DFT results

1. KNaBeGeCl6 (R3): revM06 calculated energy gap 6.83 eV
2. MgBePb2P4 (I-4): GLLB-SC calculated energy gap 0.71 eV
3. NbAg2 (P6/mmm), strained +2.25% in shear between [0001] and [1-100]: SCAN calculated energy gap 0.00 eV
4. KInSe2 (I-42d): M06-SX calculated energy gap 2.36 eV [measured: KInSe2 (C2/c): band gap 2.71 eV (film, UV/visible spectroscopy)]
5. SrAgPb (P-62m): DFT (PBEsol) calculated energy gap 0.00 eV
6. ordered Ga0.5Al0.5Se0.875S0.125 (P3m1), (0001)-plane biaxial strain: +4.5%, cell clamped out of plane: HSE06+D3 calculated energy gap 1.10 eV
7. monoclinic benzene (C6H6) (P21/c): r²SCANh calculated energy gap 5.20 eV
8. Sc3Y2Ga2N7 (R3m), +2.4% biaxial strain parallel to (0001): hybrid DFT (HSE06) calculated energy gap 1.43 eV
9. TiIr2B4 (Immm): PBEsol+DMFT calculated energy gap 0.00 eV
10. CuAuInAlTe4 (I-4), (110)-plane biaxial strain: +1.6%, cell clamped out of plane: hybrid DFT (HSE06) calculated energy gap 0.65 eV
11. In2GaSb3 (C2/m), ordered C2/m structure: HSE12s calculated energy gap 0.00 eV
12. TaCl4 (C2/m): GLLB-SC calculated energy gap 2.05 eV
13. Sr2Au6In (Fm-3m), under 0.5 GPa: SCAN calculated energy gap 0.00 eV
14. Ca2Sn4BiSb3 (Pm), under 4 GPa: BLYP calculated energy gap 0.00 eV
15. SrMg6Al2 (P4/mmm): hybrid DFT (HSE06) calculated energy gap 0.00 eV
16. InB5PSb5 (P3m1): hybrid DFT (HSE06) calculated energy gap 0.00 eV
17. Mo3Fe (Pm-3n): PBEsol+DMFT calculated energy gap 0.00 eV
18. Mg5Zn3 (Cmmm), on the lattice of Mg5Au3: DFT (PBEsol) calculated energy gap 0.00 eV
19. MoRu3Ni2 (Amm2), under uniaxial strain of +2% in the [100] direction: hybrid DFT (HSE06) calculated energy gap 0.00 eV
20. Ag2Se (Pn-3m): AM05 calculated energy gap 1.55 eV [measured: Ag2Se (β): band gap 0.07 eV]
21. NaB6C (Amm2): DD-r²SCANH (remark: doubtful: the k-points may have missed a band edge, or a crossing of bands) calculated energy gap 2.57 eV
22. D019 Ni3In, under 12 GPa: HSE12s calculated energy gap 0.00 eV [measured: Ni3In (P63/mmc) at ambient pressure: band gap 0 eV (a metal, no gap)]
23. CoAu7 (Fm-3m): HSE12 (remark: not the ground state) calculated energy gap 0.00 eV
24. Cd3S2Te (Cc): hybrid DFT (HSE06) calculated energy gap 1.67 eV
25. IF5 (Cmc21), under 3 GPa: CAM-B3LYP calculated energy gap 9.27 eV
26. Zr3AlSe (Cmcm): HSEsol calculated energy gap 0.00 eV
27. ordered Be3Cd0.5Hg0.5Se4 (F-43m), in the unit cell of Be6CdHgS8: hybrid DFT (HSE06) calculated energy gap 3.04 eV
28. FeNi7B4 (Cmm2): HSEsol calculated energy gap 0.00 eV
29. Mg2Pt10As3P (C2): DFT (r2SCAN) calculated energy gap 0.00 eV
30. Cu2TiCl6 (R3): HSE06+D3(BJ) calculated energy gap 1.99 eV
31. corundum-type In2O3 (R-3c): GW (G0W0@PBEsol) calculated energy gap 2.32 eV [measured: band gap 3.0 eV (corundum type, approximate)]
32. RuO4 (C2/c), +2% biaxial strain parallel to (001): GW (G0W0@r²SCAN) calculated energy gap 4.95 eV